gallium monoarsenide (GaAs) | GGA-PBEsol | VRH shear modulus G 39.49 GPa | Hill-averaged Young's modulus 98.82 GPa | elastic constant C$_{11}$ 104.8 GPa | elastic constant C$_{12}$ 46.87 GPa | elastic constant C$_{44}$ 48.63 GPa | Voigt-Reuss-Hill Poisson ratio ν$_{VRH}$ 0.251; vs experiment: shear modulus 46.6 GPa, Young's modulus 119 GPa (single crystal), C11 118.77 GPa (β-ZnS type, single crystal, 298 K), C12 56.6 GPa (zincblende), C44 59.9 GPa (zincblende, 300 K), Poisson's ratio 0.244 (isotropic average of measured elastic constants)
S$_2$Se$_3$TeZn$_6$ [P3m1], neutral S$_{Se}$ defect (site 1 of 3), periodic cell with 36 atoms | HSE06@PBE | calculated width of the largest electronic gap close to E$_F$ 1.135 eV | calculated energy of the lowest unoccupied state relative to the highest occupied state 1.135 eV
Ge$_2$SSe$_3$ [Cm] | PBE+D3(BJ) | electron band mass 0.47 m₀
FeCoB2 [P21/m], Mn substituting for Fe, 12.5% Mn | GGA-PBEsol | unit cell dimension a 3.925 Å | b 3.004 Å | c lattice constant 5.188 Å | ⟨d⟩ from the doped site to its 7 NNs 2.129 Å | change in average atomic volume 0.295 %
Mg$_3$O$_5$Zn$_2$ [C2/m], (1 0 0) facet, 12.8 Å thick layer | LDA | electron affinity 4.22 eV
PdPtSi [I$\bar{4}$m2] | GGA-PBEsol | E$_{form}$ -0.73 eV per atom
PdSe2 [Pa-3], Sb substituting for Se, 1 in 16 | GGA-PBE | average DOS within approximately ±0.4 eV of the Fermi level 0.559 states/eV per atom
Ge$_5$PbSi$_3$Sn [Cm] | rSCAN (remark: doubtful: it includes the strain energy of another functional's geometry) | E$_{form}$ 0.13 eV per atom
FeSi-type RuSi [P213], (001) surface, 9.5 Å film | rSCAN | vacuum work function 4.70 eV
HfO$_4$Sn [Cmmm], (0 1 0) facet, 13.8 Å thick layer | GGA-PBE | electron affinity 5.62 eV
Mg2CdZnO4 [P4/mmm], neutral Mg vacancy, 32-atom cell, from the pure elements | GGA-PBEsol | E$_f$ 5.65 eV
nickel monosilicide (NiSi) [Pmmn], (0 1 0) facet, 16.3 Å thick layer | GGA-PBE | average DOS within approximately ±0.2 eV of the Fermi level 0.302 states/eV per atom